With HSEsol, we obtain for Cd4ZnSe5 (I-4m2) (-0.8% uniaxial strain along [001]) a calculated minimum direct band gap of 1.486 eV. With GGA-PBE, we obtain for zirconium hafnium oxide (ZrHfO4) (P-4m2, no. 115) (in the ZrTiO4 lattice) a calculated minimum direct band gap of 4.558 eV. Calculations on Pb2ZrTiO6 (R3m) (-2% uniaxial strain along [0001]) with AM05 yield a calculated minimum direct band gap of 2.624 eV. With rev-vdW-DF2, we obtain for HgPNI2 (Amm2) (at 3 GPa) a calculated minimum direct band gap of 0.826 eV. With HSE06@PBE, we obtain for a sheet of CdCl2 a calculated minimum direct band gap of 5.289 eV. Calculations on lanthanum aluminum oxide (LaAlO3) (I4/mcm, no. 140) (shear strain of +1.5% between the [110] and [001] directions) with GGA-PBEsol yield a calculated minimum direct band gap of 3.695 eV. Experimentally, unstrained LaAlO3 (perovskite, R-3c) has a band gap of 5.6 eV. Calculations on K2SeBr6 (Fm-3m, no. 225) (under uniaxial strain of -1% in the [111] direction) with HSE06@PBE yield a calculated minimum direct band gap of 2.705 eV. With GW (G₀W₀@PBE), we obtain for BN (Fmm2, no. 42) (under uniaxial strain of -1.2% in the [100] direction) a calculated minimum direct band gap of 6.283 eV. As measured, BN (hexagonal (layered), P63/mmc) has a smallest direct gap of 6.42 eV (film, 300 K, photocurrent excitation spectroscopy). With GGA-PBE, we obtain for cubic perovskite NaTaO3 (+2% (001) biaxial strain) a calculated minimum direct band gap of 3.030 eV. In experiments on unstrained NaTaO3 (perovskite, Pnma), the band gap is 4.0 eV (powder, solid-state synthesis at 850 °C). With GGA-PBEsol, we obtain for α-Si3N4 a calculated minimum direct band gap of 4.577 eV. In experiments on it, the optical gap is 5.6 eV (powder, diffuse reflectance edge). With r²SCAN, we obtain for Al4GaB7N12 (P3m1, no. 156) a calculated minimum direct band gap of 3.444 eV. Calculations on In2Ga2AlP5 (R3m) (-3.6% biaxial strain in the (0001) plane) with GGA-PBEsol yield a calculated minimum direct band gap of 0.815 eV. With HSE06@PBE, we obtain for a 2D sheet of Mg2H2O3 (in-plane strain: +3%, biaxial) a calculated minimum direct band gap of 4.274 eV. With HSE06@PBE, we obtain for Cd3Zn3STe5 (Cm) (-0.5% biaxial strain in the (001) plane) a calculated minimum direct band gap of 1.447 eV. With r²SCAN, we obtain for Nb2O5 (I4/mmm) (at 2 GPa) a calculated minimum direct band gap of 1.469 eV. In the lab, Nb2O5 (orthorhombic, Pbam) at ambient pressure shows a band gap of 3.5 eV. With HSE06@PBE, we obtain for BaAlBO3F2 (P-62c, no. 190) (under uniaxial strain of +1.5% in the [0001] direction) a calculated minimum direct band gap of 8.309 eV. In the lab, unstrained BaAlBO3F2 (P-62c) shows an optical gap of 7.52 eV (UV absorption edge). Calculations on cubic BAs with DFT-LDA yield a calculated minimum direct band gap of 3.292 eV. Experimentally, it has a smallest direct gap of 4.12 eV (zinc blende, 300 K, spectroscopic ellipsometry). With HSE03, we obtain for LiOH (R3m, no. 160) (under uniaxial strain of -1.5% in the [0001] direction) a calculated minimum direct band gap of 6.480 eV. With HSE, we obtain for magnesium fluoride (MgF2) (Pa-3, no. 205) a calculated minimum direct band gap of 9.330 eV. Measurements on MgF2 (P42/mnm) find a band gap of 12.2 eV. With GGA-PBEsol, we obtain for Sr2PbTiO6 (I4/m) a calculated minimum direct band gap of 1.725 eV. With GGA-PBE, we obtain for GeZnSSe (P-6m2, no. 187) a calculated minimum direct band gap of 0.568 eV. With GW (G₀W₀@PBE), we obtain for barium lead zirconium oxide (BaPbZr2O6) (Pmm2, no. 25) (under uniaxial strain of -3.6% in the [100] direction) a calculated minimum direct band gap of 4.854 eV. Calculations on zinc-blende ZnSe (in the MnSe lattice) with AM05 yield a calculated minimum direct band gap of 1.026 eV. As measured, unstrained ZnSe (F-43m) has a band gap of 2.69 eV. Calculations on cubic perovskite BaZrO3 with HSE yield a calculated minimum direct band gap of 4.895 eV. In experiments on BaZrO3 (Pm-3m), the smallest direct gap is 5.3 eV (cubic perovskite, Gamma-Gamma). Calculations on lithium phosphide (Li3P) (Fm-3m, no. 225) with GW (G₀W₀@PBE) yield a calculated minimum direct band gap of 4.202 eV. With HSE06@PBE, we obtain for SiO2 (P6322, no. 182) (+2.4% biaxial (10-10) strain at constant perpendicular cell length) a calculated minimum direct band gap of 7.142 eV. As measured, unstrained SiO2 (P42/mnm) has an optical gap of 8.75 eV (single crystal, 290 K, optical absorption threshold). With GW (G₀W₀@PBEsol), we obtain for ScGa2AlN4 (P-42m) (+1% biaxial strain in the (001) plane) a calculated minimum direct band gap of 3.973 eV. With GFN1-xTB (tight binding), we obtain for AlB5N6 (Amm2, no. 38) (remark: doubtful: it relaxed to a cell whose proportions differ from the given one's by over 8%) a calculated minimum direct band gap of 1.801 eV. With HSE06@PBE, we obtain for indium gallium phosphide (InGa5P6) (Cm, no. 8) a calculated minimum direct band gap of 1.976 eV. Calculations on RuAsS (P21/c, no. 14) (in the FeAsS lattice) with HSE yield a calculated minimum direct band gap of 2.172 eV. With GW (G₀W₀@PBE), we obtain for sodium lithium sulfide (Na3LiS4) (P-3m1, no. 164) (-2.4% (0001) biaxial strain) a calculated minimum direct band gap of 2.728 eV. With GGA-PBE, we obtain for La2ScAlO6 (R-3) (+1% uniaxial strain along [1-100], other dimensions held) a calculated minimum direct band gap of 4.091 eV.